Computed values

Formula & Symmetry & Method & Remark & Result & measured \\
\hline
orthorhombic FePt$_{2}$AuO$_{6}$ & Cmmm, no. 65 & r²SCAN+U & - & largest atomic moment 3.56 μB; magnetisation 0.00 T; lead of parallel spins over the best other order -6.5 meV per magnetic atom & - \\
trigonal LuMnZrF$_{9}$ & P3m1, no. 156 & r²SCAN & - & volume 18.2 Å³ per atom & - \\
tetragonal RbInBr$_{4}$ & I4$_{1}$/a, no. 88 & r²SCAN+rVV10 & - & magnetic moment 0.00 μB per atom & - \\
tetragonal MnFeNi$_{4}$Ga$_{2}$ & P4/mmm, no. 123 & r²SCAN & - & largest atomic moment 3.71 μB; magnetisation 1.06 T; size of the spin polarisation at Fermi level 51 %; lead of parallel spins over the best other order 65 meV per magnetic atom & - \\
YOCl & R-3m & r²SCAN+D4 & - & formation energy -3.50 eV per atom & YOCl (P4/nmm): formation enthalpy = -1005 kJ/mol (powder, 298 K, solution calorimetry in 4 N HCl) \\
hexagonal LiW$_{2}$CN$_{2}$ & P6$_{3}$/mmc, no. 194 & PBE & - & magnetic moment 0.00 μB per atom & - \\
CsKNi2F6 & P4/mmm & r²SCAN+U & - & energy above competing phases 32 meV/atom & - \\
trigonal NaMnRuBr$_{6}$ & P312, no. 149 & r²SCAN+U+rVV10 & - & density 4.50 g/cm³; energy above competing phases 42 meV/atom & - \\
tetragonal Ba$_{3}$GaS$_{4}$Cl & I4/mcm, no. 140 & r²SCAN & - & formation energy -2.16 eV per atom & - \\
monoclinic CsKCaSi$_{4}$ & P2$_{1}$/m, no. 11 & r²SCAN & - & magnetic moment 0.00 μB per atom & - \\
alpha-TiCl$_{3}$ & - & r²SCAN+rVV10 & the magnetic order is undecided & largest atomic moment 0.80 μB; magnetisation 0.12 T; lead of parallel spins over the best other order 1 meV per magnetic atom & - \\
rhombohedral CsVCl$_{6}$ & R-3m, no. 166 & HSE06 & - & theoretical band gap 1.61 eV & - \\